Crystal, Symmetry, Case, Functional, Remark, Highest zone-center phonon [cm-1], lab value
GaNa2BC2, P-6m2, -, SevenNet-0 (machine-learned potential), without LO-TO splitting, 798, -
AlNaK2F6, Fm-3m, +3% (110) biaxial strain, DFT (PBEsol), without LO-TO splitting, 579, unstrained AlNaK2F6 (Fm-3m): highest zone-centre phonon = 590 cm⁻¹ (infrared band)
B3 ZnO, -, "-4.5% biaxial strain parallel to (110), zero out-of-plane strain", PET-OMat-S (machine-learned potential), without LO-TO splitting, 450, "unstrained ZnO (P63mc): highest zone-centre phonon = 551.7 cm⁻¹ (single crystal, 10 K, inelastic neutron scattering)"
MoWTe4, -, "sheet, -0.75% biaxial strain in its plane", DFT-LDA, without LO-TO splitting, 293, -